| Compound | Symmetry | experiment | Functional | Unit-cell edge length a [Å] | Lattice parameter b [Å] | Lattice constant c [Å] | Volumetric mass density [g/cm3] | Mean nearest-neighbour distance [Å] |
|---|---|---|---|---|---|---|---|---|
| CsTe | Pbam | a = 11.629, b = 6.128, c = 4.96 Å (Rietveld refinement of powder diffraction data, on the paper's own axes) | DFT (r2SCAN) | 6.210 | 11.73 | 5.058 | 4.696 | 3.326 |